First-principles data

[PBE+U] KCuMnF6 (space group P-1, triclinic): formation energy = -2.56 eV/atom
[DFT-PBE] La4Co12Ge (space group Im-3m): volume = 16.4 Å³/atom
[DFT-PBE] AuIn2 (space group P-3m1, trigonal): elastic Debye temperature = 131.1 K; vs expt.: AuIn2 (CaF2 type, Fm-3m): Debye temperature 187 K (calorimetric, extrapolated to 0 K)
[DFT-PBE] PbZnSeTe (space group R3m, rhombohedral) (remark: without LO-TO splitting): highest zone-center phonon frequency = 190 cm-1
[GFN1-xTB (tight binding)] Ga5AlN6 (space group Cm, monoclinic), biaxially strained by +3% in the (001) plane: energy relative to the unstrained cell = 11.92 meV/atom, mean in-plane stress, positive in tension = 4.781 GPa
[DFT-PBE] IrCu3Al8 (space group C222, orthorhombic), biaxially strained by +1.5% in the (010) plane: volume = 15.5 Å³/atom
[r²SCAN+D3(BJ)] MgSiN2 (space group R3m, rhombohedral): calculated band gap = 2.16 eV; vs expt.: MgSiN2 (Pna21): band gap 5.6 eV (X-ray emission and absorption)
[DFT (r2SCAN)] Li3Fe3PdO8 (space group R-3m): density = 4.777 g/cm³, mean distance to the nearest neighbour = 2.044 Å, lattice constant a = 5.928 Å, lattice constant c = 14.49 Å, mean distance from the Pd site to its 6 nearest neighbours = 2.001 Å
[DFT (r2SCAN)] B8 AlP, biaxially strained by +1% in the (0001) plane (remark: doubtful): density of states within about 0.2 eV of the Fermi level = 0.103 states/eV per atom, energy relative to the unstrained cell = 2.356 meV/atom
[DFT-PBEsol] ordered NiSe0.5Te0.5, 2D form, uniaxial strain of +2.4% parallel to the shortest primitive vector: density of states within about 0.2 eV of the Fermi level = 0.894 states/eV per atom, energy relative to the unstrained cell = 2.041 meV/atom, uniaxial stress, positive in tension = 1.040 N/m
[DFT-PBEsol] Re2Al (space group I4/mmm), on the lattice of Au2Al: resistivity times mean free path, ρλ (in the basal plane) = 11.80 10⁻¹⁶ Ω m², resistivity times mean free path, ρλ (along c) = 8.377 10⁻¹⁶ Ω m²
[DFT-PBEsol] NaMnH3 (space group Pm-3m, cubic) (remark: not the ground state): largest spin moment on one atom = 3.764 μB
[vdW-DF] FePd (space group R-3m, rhombohedral): net magnetic moment = 1.61 μB/atom; vs expt.: FePd (disordered fcc, Fm-3m): saturation moment per atom 1.5 μB (298 K, atomically disordered)
[DFT-PBEsol] CsRbPtI6 (space group F-43m), -2.4% biaxial strain in the (111) plane: energy relative to the unstrained cell = 4.252 meV/atom, mean in-plane stress, positive in tension = -0.779 GPa
[SevenNet-l3i5 (machine-learned potential)] Sr2BiNbO6 (space group P4/mmm): volume = 15.6 Å³/atom
[PET-OMat-S (machine-learned potential)] FeCo4Ni3 (space group P-4m2, tetragonal): lowest optical phonon at the zone centre (negative if imaginary) = 157.2 cm⁻¹
[AM05] ordered Mg0.5Zn0.5O (space group R-3m, rhombohedral), [0001] axis strained uniaxially by -2%: calculated band gap = 2.62 eV; vs expt.: Mg0.5Zn0.5O (alloy): band gap 4.5 eV (film)
[PBE+SOC] MoReS4, 2D form, +2% equibiaxial in-plane strain: work function = 4.45 eV
[HSE06+D3(BJ)] Bi3SbS6, 2D form: calculated smallest direct gap = 1.747 eV
[DFT-PBE] La2FeAlO6 (space group R-3, rhombohedral): largest spin moment on one atom = 4.122 μB
[Tersoff (force field)] ordered Si0.5Ge0.5 (space group Cm, monoclinic): bulk modulus = 86 GPa
[RPBE] AuBS2 (space group I-42d, tetragonal): hole mass (harmonic mean over directions) = 0.669 m_e
[PBE+U] Na3Li2CoO4 (space group Pmn21, orthorhombic): net magnetic moment = 0.00 μB/atom
[SevenNet-l3i5 (machine-learned potential)] Mg2CdPAs (space group P3m1, trigonal): volume = 21.3 Å³/atom
[MEAM (force field)] Co7Pd3 (space group P3m1, trigonal): shear modulus (Hill average) = 94.57 GPa, Young's modulus (Hill average) = 249.9 GPa, elastic constant C11 = 332.3 GPa, elastic constant C12 = 167.7 GPa, elastic constant C13 = 173.2 GPa, elastic constant C33 = 420.9 GPa
[DFT (r2SCAN)] InTe (space group Fm-3m), at 2 GPa: volume = 29.1 Å³/atom; vs expt.: InTe (Fm-3m) at ambient pressure: volume 29.22 Å³/atom (diffraction)
[DFT-PBEsol] orthorhombic LiMgN (remark: without LO-TO splitting): highest zone-center phonon frequency = 610 cm-1
[hybrid DFT (HSE06)] CdCuSn2O6 (space group R3, rhombohedral): net magnetic moment = 0.10 μB/atom
[DFT-PBEsol] ScInO3 (space group R3c, rhombohedral), biaxially strained by +0.5% in the (10-10) plane: lattice constant c = 14.49 Å, density = 5.652 g/cm³, mean distance to the nearest neighbour = 2.073 Å, shortest distance from In to its first shell of neighbours = 2.128 Å, longest distance from In to its first shell of neighbours = 2.277 Å, strain normal to the (10-10) plane = -0.460 %
[DFT (LDA)] RbInCuN2 (space group P-4m2, tetragonal): density = 5.199 g/cm³, mean distance to the nearest neighbour = 2.295 Å, lattice constant a = 3.870 Å, lattice constant c = 6.226 Å, mean distance from the In site to its 4 nearest neighbours = 2.133 Å
[DFT-PBEsol] ScTeCl, 2D form, uniaxial strain εyy = +3.6%, y in-plane and ⊥ shortest lattice vector: energy relative to the unstrained cell = 0.711 meV/atom, uniaxial stress, positive in tension = 0.178 N/m
[DFT-PBEsol] ordered Ge0.25Sn0.75O2 (space group R3m, rhombohedral): formation energy = -1.31 eV/atom